DFT results

BaHgICl in P4/nmm by r2SCAN → incompressibility 13 GPa
chromous orthosilicate in Fddd by r2SCAN → incompressibility 118 GPa; vs experiment: bulk modulus 94.7 GPa (single crystal, high-pressure single-crystal X-ray diffraction to 9.2 GPa)
FePtGa in P63/mmc by r2SCAN → incompressibility 175 GPa
cobalt monoboride in I4_1/amd by r2SCAN → incompressibility 309 GPa
KBa2Nb2MoO9 in P-3m1 by r2SCAN → incompressibility 175 GPa
Na3Mg3Zr7NbN14 in R3 by PBEsol → incompressibility 176 GPa
LiMnCrO4 in P3_121 by r²SCAN+U → incompressibility 143 GPa
FeB-type YPt in Pnma by r2SCAN → incompressibility 111 GPa
Fe5O8 in P-1 by r²SCAN+U → incompressibility 179 GPa
MgSb2Te4 in P-3m1 by r²SCAN+rVV10 → incompressibility 30 GPa
Y3FeNi in C2/m by LDA → incompressibility 67 GPa
Nb3CrFe2C in Fd-3m by r2SCAN → incompressibility 196 GPa
Fe8Co2Al9Si in P4/m by r2SCAN → incompressibility 150 GPa
SrNi4O8 in R-3m by r²SCAN+U → incompressibility 102 GPa
Ga27As25N2 in P1 by r2SCAN → incompressibility 76 GPa
GaMo2O6 in Pc by r²SCAN+U → incompressibility 234 GPa
ZrV3O9 in Cc by r²SCAN+U → incompressibility 35 GPa
alpha-manganese monoarsenide in P6_3/mmc by r2SCAN → incompressibility 69 GPa; vs experiment: bulk modulus 28.8 GPa (single crystal, Reuss value from compliances measured by Dörfler and Bärner)
IrTaO4 in I41md by r2SCAN → incompressibility 265 GPa
Li2Ba4Hf5Ta6O23 in P-3m1 by r2SCAN → incompressibility 180 GPa
distrontium germanide in Fm-3m by r2SCAN → incompressibility 30 GPa
tribarium diarsenate in R-3m by r2SCAN → incompressibility 78 GPa
NiPd2Au in P4/mmm by PBEsol → incompressibility 198 GPa
SrPtAl in P-6m2 by r2SCAN → incompressibility 64 GPa
Mg2V3S5 in C2/m by r2SCAN → incompressibility 91 GPa
ScFe4Si2 in Pnnm by r2SCAN → incompressibility 139 GPa
Co4Al in I4/m by r2SCAN → incompressibility 183 GPa
TiTaN2 in R-3m by r2SCAN → incompressibility 318 GPa
Cs2MgTe2 in P-4m2 by r²SCAN+rVV10 → incompressibility 21 GPa
Ni3Pd5Cu4 in P4/mmm by PBEsol → incompressibility 194 GPa
MgAlON in Pca2_1 by r2SCAN → incompressibility 161 GPa
Sr4CaFe5O15 in P4/m by r2SCAN → incompressibility 159 GPa